First-principles data

GFN1-xTB (tight binding) run on In2AsP (P-4m2), +2.4% biaxial strain in the (001) plane finished: V/N = 27.6 Å^3/atom
EAM (force field) run on Fe2CoAu (P4/mmm, tetragonal) finished: V/N = 12.5 Å^3/atom
DFT-PBEsol run on In6PAs5 (P3m1, trigonal) finished: V/N = 27.7 Å^3/atom
DFT-PBE run on PdNi7Ge7Si (Pm, monoclinic), -0.8% biaxial strain in the (001) plane finished: V/N = 13.8 Å^3/atom
GFN1-xTB (tight binding) run on 4H-Ge (P63/mmc) finished: V/N = 24.4 Å^3/atom [experimental value: Ge (Fd-3m): volume = 22.63 Å³/atom (298 K, diffraction)]
DFT-PBEsol run on RhCo (P-6m2), +1.2% biaxial strain in the (10-10) plane finished: V/N = 12.5 Å^3/atom
DFT-PBEsol run on α-cristobalite SiO2 (P41212) finished: V/N = 14.9 Å^3/atom [experimental value: volume = 14.36 Å³/atom (301 K, diffraction)]
DFT-PBEsol run on ZrMoPt4Si6 (Pm, monoclinic), +1.5% uniaxial strain along [001] finished: V/N = 15.3 Å^3/atom
PET-MAD-S 1.6 (machine-learned potential) run on CuSbF4 (Cmmm, orthorhombic), at 6 GPa finished: V/N = 13.8 Å^3/atom
DFT (r2SCAN) run on ZrVMo2 (P2/m, monoclinic) finished: V/N = 16.4 Å^3/atom
PBE+D4 run on BiS3 (R3m, rhombohedral) finished: V/N = 24.1 Å^3/atom
DFT-PBEsol run on cubic potassium tantalate finished: V/N = 12.7 Å^3/atom [experimental value: volume = 12.69 Å³/atom (298 K, diffraction)]
PBE+D3(BJ) run on Bi2TaSe3 (P3m1, trigonal) finished: V/N = 24.7 Å^3/atom
DFT-PBEsol run on BaSrHf2O6 (Imm2, orthorhombic), at 5 GPa finished: V/N = 13.5 Å^3/atom
MACE-MPA-0 (machine-learned potential) run on Ge3Si (P-6m2, hexagonal) finished: V/N = 22.7 Å^3/atom
DFT-PBEsol run on In3V3N8 (P-6, hexagonal) finished: V/N = 14.7 Å^3/atom
SevenNet-l3i5 (machine-learned potential) run on Hf3Zr2Si4N (R3m, rhombohedral) (remark: doubtful: it relaxed to a cell whose proportions differ from the given one's by over 8%) finished: V/N = 17.5 Å^3/atom
DFT-PBEsol run on cesium hexafluorotitanate (P-3m1, trigonal) finished: V/N = 18.1 Å^3/atom [experimental value: volume = 18.59 Å³/atom (295 K, diffraction)]
optB88-vdW run on MoSSe (P63mc, hexagonal) finished: V/N = 20.0 Å^3/atom
PET-OMAD-S (machine-learned potential) run on IrNiSi2 (Pmn21), +1.5% biaxial strain in the (001) plane finished: V/N = 13.3 Å^3/atom
SevenNet-l3i5 (machine-learned potential) run on PtNi3Sn2Si2 (Pm, monoclinic) finished: V/N = 15.2 Å^3/atom
GFN1-xTB (tight binding) run on PtNi3Si4 (Pm, monoclinic), -1.5% biaxial strain in the (001) plane (remark: doubtful: it relaxed to a cell whose proportions differ from the given one's by over 8%) finished: V/N = 14.4 Å^3/atom
DFT-PBEsol run on Pb2SbTaO6 (Amm2, orthorhombic) finished: V/N = 15.4 Å^3/atom
PET-OMat-S (machine-learned potential) run on Ag2PdP2O7 (C2/c) finished: V/N = 14.5 Å^3/atom [experimental value: volume = 13.71 Å³/atom (293 K, diffraction)]
PET-OMat-S (machine-learned potential) run on Hf3NiSi4 (Pm, monoclinic), at 7.5 GPa finished: V/N = 15.3 Å^3/atom
DFT-PBE run on Pd6MoSi6 (P6/mmm, hexagonal) finished: V/N = 15.0 Å^3/atom
PET-OMat-S (machine-learned potential) run on In7GaNSb7 (Cm, monoclinic) finished: V/N = 32.4 Å^3/atom
SevenNet-0 (machine-learned potential) run on spinel nickel indium sulfide, -1.5% uniaxial strain along [111] finished: V/N = 21.0 Å^3/atom
DFT (LDA) run on sinoite (disilicon dinitride oxide) finished: V/N = 11.8 Å^3/atom [experimental value: volume = 11.76 Å³/atom (diffraction)]
SevenNet-l3i5 (machine-learned potential) run on PbAl2ZrO6 (R32, rhombohedral) finished: V/N = 10.7 Å^3/atom
DFT-PBE run on tausonite (strontium titanate), -1% biaxial strain in the (111) plane finished: V/N = 12.1 Å^3/atom [experimental value: unstrained SrTiO3 (Pm-3m): volume = 11.85 Å³/atom (diffraction)]
DFT-PBE run on Ca2OI2 (Cmmm, orthorhombic) finished: V/N = 28.5 Å^3/atom